* orthorhombic Zr6SnSi2 (No. 71): r²SCAN cell volume per atom 21 A^3/atom
* triclinic Cs4Ag2VPS8 (No. 2): HSE06 cell volume per atom 33 A^3/atom
* rhombohedral SrBiCdFeO6 (No. 146): r2SCAN+U cell volume per atom 13 A^3/atom
* hexagonal CoFeIn2GaO7 (No. 186): r2SCAN+U cell volume per atom 12 A^3/atom
* triclinic CrTiF8 (No. 2): r2SCAN+U+rVV10 cell volume per atom 12 A^3/atom
* Fe3AsO6 (R3): r2SCAN+U cell volume per atom 16 A^3/atom
* rhombohedral InMo2O2 (No. 166): r²SCAN cell volume per atom 14 A^3/atom
* hexagonal Ni3Ga2Ge (No. 191): r²SCAN cell volume per atom 14 A^3/atom
* monoclinic LaMnFeCrN4 (No. 9): r²SCAN cell volume per atom 13 A^3/atom
* orthorhombic CoTa2O7 (No. 62): r2SCAN+U+rVV10 cell volume per atom 12 A^3/atom
* tetragonal TiNi6Si (No. 123): r²SCAN cell volume per atom 11 A^3/atom
* CuCoCr2Te6 (P-4m2): r2SCAN+rVV10 cell volume per atom 24 A^3/atom
* triclinic Sn5Si (No. 1): r²SCAN cell volume per atom 33 A^3/atom
* orthorhombic Ni2HfO5 (No. 55): HSE06 cell volume per atom 10 A^3/atom
* tetragonal Zr21S8 (No. 87): r²SCAN cell volume per atom 20 A^3/atom
* Mo2Te3 (Cmcm): r2SCAN+rVV10 cell volume per atom 25 A^3/atom
* hexagonal ThMn2Al3 (No. 191): r²SCAN cell volume per atom 18 A^3/atom
* monoclinic KInSe2 (No. 15): r2SCAN+rVV10 cell volume per atom 31 A^3/atom; vs experiment: volume 31.17 Å³/atom (diffraction)
* tetragonal FeAsO4 (No. 109): r2SCAN+U cell volume per atom 10 A^3/atom; vs experiment: FeAsO4 (P21/c): volume 12.36 Å³/atom (diffraction)
* La2ZnO2 (I4/mmm): r²SCAN cell volume per atom 22 A^3/atom
* tetragonal Cs2HgSn (No. 120): r²SCAN cell volume per atom 47 A^3/atom
* Ti3FeCo2N (Fd-3m): r²SCAN cell volume per atom 12 A^3/atom
* LaInO3 (Pnma): r²SCAN cell volume per atom 16 A^3/atom; vs experiment: volume 13.97 Å³/atom (295 K, diffraction)
* monoclinic Rb2CuPd2S4 (No. 6): r2SCAN+rVV10 cell volume per atom 24 A^3/atom
* trigonal Co2NiGa3 (No. 164): r²SCAN cell volume per atom 12 A^3/atom
* tetragonal LuScOsAu (No. 129): r²SCAN cell volume per atom 19 A^3/atom
* ScNi (Cmcm): r²SCAN cell volume per atom 16 A^3/atom; vs experiment: ScNi (Pm-3m): volume 15.94 Å³/atom (diffraction)
* Be3AlV2O8 (P21/m): r2SCAN+U cell volume per atom 9 A^3/atom
* rhombohedral HfTa2W4 (No. 166): r²SCAN cell volume per atom 18 A^3/atom
* trigonal NiPd2O5 (No. 147): r2SCAN+U cell volume per atom 10 A^3/atom
* orthorhombic LiNi2Fe3O4(BO3)2 (No. 55): r2SCAN+U cell volume per atom 9 A^3/atom
* orthorhombic BiSbSe3 (Pnma): r2SCAN+rVV10 cell volume per atom 28 A^3/atom